First-principles data

DFT (r2SCAN) predicts that K2NiF4 (I4/mmm) has a largest spin moment on one atom of 1.736 μB. When it is measured, the ordered moment is 2 μB (K2NiF4 type, for Ni). PET-OMat-S (machine-learned potential) predicts that Al<sub>4</sub>As<sub>3</sub>Sb (Amm2) (on the lattice of Ga4As3Sb) has a shear modulus (Hill average) of 35.51 GPa, a Young's modulus (Hill average) of 88.64 GPa, a Poisson's ratio (Hill average) of 0.248, a longitudinal speed of sound in a polycrystal of 5.339 km/s, a transverse speed of sound in a polycrystal of 3.090 km/s and an elastic Debye temperature of 347.6 K. r²SCAN+D3(BJ) predicts that a sheet of Zn<sub>2</sub>PBr (+1.5% uniaxial strain along a shortest lattice vector) (remark: doubtful) has an ionization potential of 4.3 eV. r²SCAN+rVV10 predicts that Cu<sub>2</sub>PBr (P-6m2) has a density of states within about 0.4 eV of the Fermi level of 0.335 states/eV per atom. rigid-ion Morse (force field) predicts that SnSiO<sub>4</sub> (Cmmm) (+1.5% biaxial strain in the (001) plane) has a volume of 10 Å³ per atom. DFT (PBEsol) predicts that GeSiO<sub>4</sub> (C222<sub>1</sub>) has a mean electron effective mass of 0.52 electron masses. PET-OMat-S (machine-learned potential) predicts that W<sub>3</sub>Mn<sub>3</sub>Pt<sub>2</sub> (P-6m2) (-3% biaxial strain in the (11-20) plane) has an energy relative to the unstrained cell of 35.72 meV/atom and a mean in-plane stress, positive in tension of -13.23 GPa. DFT (PBEsol) predicts that germanium(IV) oxide (C222<sub>1</sub>) (+1% biaxial strain in the (001) plane) has a lattice constant a of 5.084 Å, a lattice constant b of 9.116 Å, a lattice constant c of 8.599 Å, a density of 3.487 g/cm³, a mean distance to the nearest neighbour of 1.739 Å and a shortest distance from O to its first shell of neighbours of 1.726 Å. As measured, unstrained GeO2 (tetragonal, P42/mnm) has a density of 6.239 g/cm³ (298 K). DFT (r2SCAN) predicts that fluorite-type titanium(II) hydride has a density of states within about 0.2 eV of the Fermi level of 0.556 states/eV per atom and a mean Fermi velocity of 1.950 10⁵ m/s. DFT (PBEsol) predicts that PbSn (P4/mmm) has a volume of 30 Å³ per atom. DFT (r2SCAN) gives Pb<sub>2</sub>SeTe (P2/m) (P2/m order) a formation energy of -0.6 eV per atom. r²SCAN+D3(BJ) predicts that Ag<sub>3</sub>Cu<sub>9</sub>Sn<sub>4</sub> (Pm) (remark: doubtful: it includes the strain energy of another functional's geometry) has a formation energy of 0.1 eV per atom. PET-OMat-S+D3(BJ) (machine-learned potential) predicts that W2SSe3 (P21/m) has an energy relative to the Pmn21 order of -0.414 meV/atom. DFT (r2SCAN) gives Pd<sub>3</sub>As (I-4) (-2% biaxial strain in the (001) plane) a theoretical band gap of 0.0 eV. DFT (PBE) gives GaAlSb<sub>2</sub> (P-4m2) (+3% uniaxial strain along [110]) a volume of 30 Å³ per atom. hybrid DFT (HSE06) predicts that Al<sub>3</sub>P<sub>2</sub>As (I-4m2) has a theoretical smallest direct gap of 2.609 eV. DFT (LDA) predicts that lanthanum zinc titanate (R-3) (-3% biaxial strain in the (0001) plane) (remark: doubtful) has a mean electron effective mass of 1.68 electron masses. DFT (LDA) gives BiInSe<sub>2</sub>Te (R3m) a theoretical band gap of 0.2 eV. DFT (PBEsol) gives manganese monotelluride (I-4m2) a largest spin moment on one atom of 4.005 μB. In the lab, MnTe (NiAs type, P63/mmc) shows an ordered moment of 5 μB (for Mn). GW (G0W0 from PBEsol) predicts that ScInN<sub>2</sub> (P4/mmm) (-1.5% uniaxial strain along [100]) has a theoretical smallest direct gap of 1.437 eV. DFT (PBEsol) predicts that In<sub>4</sub>Te<sub>2</sub>SeS (Fmm2) has a volume of 28 Å³ per atom. revPBE predicts that a sheet of Fe<sub>2</sub>SbPSe<sub>6</sub> (+3% biaxial strain in its plane) has a net magnetic moment of 0.2 μB per atom. GFN1-xTB (tight binding) gives MnP-type nickel monosilicide (Pnma) (-1% biaxial strain in the (001) plane) (remark: doubtful: it relaxed to a cell whose proportions differ from the given one's by over 8%) an energy relative to the unstrained cell of 1.158 meV/atom and a mean in-plane stress, positive in tension of -1.116 GPa. DFT (PBE) gives a sheet of WMoTe4 (+2.4% biaxial strain in its plane) a hole mass (harmonic mean over directions) of 0.481 m_e, an energy relative to the unstrained cell of 13.65 meV/atom and a mean in-plane stress, positive in tension of 2.325 N/m. DFT (PBEsol) gives LuBi2O4Cl (P4/mmm) (remark: doubtful) a hole mass (harmonic mean over directions) of 0.854 m_e. DFT (PBEsol) predicts that TiNb7N8 (Pmmm) has a density of 8.124 g/cm³, a mean distance to the nearest neighbour of 2.158 Å, a lattice constant a of 3.080 Å, a lattice constant b of 6.180 Å, a lattice constant c of 8.700 Å and a mean distance from the Ti site to its 6 nearest neighbours of 2.136 Å. PET-OMAD-S (machine-learned potential) predicts that rock-salt PbTe (Fm-3m) has a volume of 33 Å³ per atom. Measurements on it find a volume of 33.36 Å³/atom (120 K, diffraction). CHGNet 0.3.0 (machine-learned potential) predicts that Ni<sub>3</sub>Ga (Pm-3m) has a volume of 11 Å³ per atom. DFT (PBE) predicts that thortveitite-type YPS (+1.6% uniaxial strain along [001], other dimensions held) has an energy relative to the unstrained cell of 1.738 meV/atom and a uniaxial stress, positive in tension of 2.963 GPa. PBE+D3(BJ) predicts that In<sub>2</sub>SeS (P2/m) has a density of 5.762 g/cm³ and a mean distance to the nearest neighbour of 2.585 Å. vdW-DF2 predicts that IrCo (R-3m) (remark: not the ground state; doubtful: it includes the strain energy of another functional's geometry) has a formation energy of 0.1 eV per atom. MACE-MPA-0 (machine-learned potential) gives CsICl2 (R-3m) (+1.5% shear strain between [0001] and [1-100]) an energy relative to the unstrained cell of 0.104 meV/atom and a shear stress of 0.057 GPa.